DFT results

WMoO6, sheet, +2% biaxial strain in its plane | r2SCAN meta-GGA | computed smallest direct gap: 0.956 eV
trigonal Nb$_{2}$O$_{9}$Pb$_{4}$ in #164, 4 GPa | PBE0@PBE | computed smallest direct gap: 4.158 eV
cubic InN in #216 | HSE06 hybrid DFT | computed smallest direct gap: 0.397 eV [experiment: band gap = 0.61 eV (zincblende, direct)]
GeSiO4 in C2221, -1% uniaxial strain along [001] | HSE06@PBE | computed smallest direct gap: 6.088 eV
BN in Fmm2, +2.4% biaxial strain in the (010) plane | HSE06@PBE | computed smallest direct gap: 5.759 eV [experiment: BN (hexagonal (layered), P63/mmc): smallest direct gap = 6.42 eV (film, 300 K, photocurrent excitation spectroscopy)]
cubic CdCl$_{3}$K in #221 | HSE06@PBE | computed smallest direct gap: 4.039 eV
CsF in P63/mmc | GW (G0W0@LDA) | computed smallest direct gap: 7.687 eV
monoclinic As$_{2}$Se$_{3}$ in #12 | vdW-DF-cx | computed smallest direct gap: 0.658 eV [experiment: As2Se3 (phase not stated): smallest direct gap = 2.0 eV (single crystal, 300 K, optical absorption)]
CuAu-type GaInP$_{2}$, ε$_{biax}$ = -2% in the (001) plane | GW (G0W0@PBE) | computed smallest direct gap: 1.442 eV [experiment: unstrained GaInP2 (alloy, F-43m): band gap = 1.9 eV (295 K)]
trigonal S$_{3}$Se$_{7}$Sn$_{5}$ in #156, ε$_{biax}$ = +3% in the (0001) plane | r2SCAN+rVV10 | computed smallest direct gap: 0.898 eV
cubic Ba$_{3}$S$_{6}$W in #225, 3 GPa | GGA-PBE (remark: doubtful: the gap is so narrow that the bands may be crossed or inverted) | computed smallest direct gap: 0.130 eV
ZrO2 in P42/nmc, -1% uniaxial strain along [110] | GW (G0W0@PBE) | computed smallest direct gap: 5.609 eV [experiment: ZrO2 (tetragonal, P42/nmc): smallest direct gap = 5.87 eV (film, nanostructure, 5 nm layers in Al2O3 nanolaminate, Al2O3 absorption subtracted, optical transmission and reflection)]
rhombohedral AlAs$_{4}$Ga$_{5}$P$_{2}$ in #146, 2 GPa | PBEsol+D3 | computed smallest direct gap: 1.020 eV
MgS in P63mc | HSE06@PBE | computed smallest direct gap: 4.377 eV
tetragonal FLaO | HSE06@PBE | computed smallest direct gap: 7.307 eV
Sn3GeSe4 in Pm, +1% biaxial strain in the (001) plane, other dimensions held | optB88-vdW | computed smallest direct gap: 1.024 eV
monoclinic B$_{4}$In$_{3}$N$_{7}$ in #8, 2 GPa | LAK | computed smallest direct gap: 2.872 eV
tetragonal O$_{6}$Pb$_{2}$TiZr in #123 | GW (G0W0@PBE) | computed smallest direct gap: 2.566 eV
BaPbTi2O6 in P4/mmm | HSE06 hybrid DFT | computed smallest direct gap: 3.171 eV
rhombohedral InO$_{3}$Sc in #161, at the lattice parameters of ScBiO$_{3}$ | GGA-PBE | computed smallest direct gap: 2.064 eV
calcite-type FeBO3 in R-3c, spins alternating (0001) planes | HSE03 | computed smallest direct gap: 3.238 eV | largest local spin magnetic moment μ$_{spin}$: 4.240 Bohr magnetons [experiment: FeBO3 (R-3c): ordered moment = 4.7 μB (for Fe, at 77 K)]
CsCl in Fm-3m, on the lattice of RbCl | GW (G0W0@PBE) | computed smallest direct gap: 7.677 eV [experiment: unstrained CsCl (Pm-3m): band gap = 8.3 eV]
trigonal Ga$_{3}$InSe$_{2}$Te$_{2}$ in #156, -2.4% (0001) biaxial strain, out-of-plane dimension fixed | PBE+D4 | computed smallest direct gap: 0.649 eV
Al3Ga2P3As2 in R3m | GGA-PBEsol | computed smallest direct gap: 1.290 eV
H$_{2}$Mg$_{2}$O$_{3}$, sheet, +1.5% in-plane biaxial strain | HSE06@PBE | computed smallest direct gap: 4.259 eV
orthorhombic BaO$_{9}$Pb$_{2}$Zr$_{3}$ in #38, +1% strain applied along the [100] axis | HSE06@PBE | computed smallest direct gap: 4.464 eV
orthorhombic Al$_{2}$InN$_{3}$ in #36, -1.5% strain applied along the [001] axis | PBEsol+D3 | computed smallest direct gap: 1.658 eV
Cd2SeSO8 in Amm2, +1.6% biaxial strain in the (001) plane | GLLB-SC | computed smallest direct gap: 4.474 eV
trigonal GaInO$_{6}$Sc$_{2}$ in #164 | HSE06 hybrid DFT | computed smallest direct gap: 3.503 eV
rhombohedral Mg$_{5}$S$_{3}$Se$_{2}$ in #160 | B3LYP | computed smallest direct gap: 4.260 eV
Bi$_{2}$GeSe$_{2}$Te$_{2}$, sheet, uniaxially strained in-plane by -2%, normal to a shortest lattice vector | r2SCAN meta-GGA | computed smallest direct gap: 0.356 eV
monoclinic Al$_{4}$F$_{3}$N$_{3}$ in #5 | HSE06@PBE | computed smallest direct gap: 4.493 eV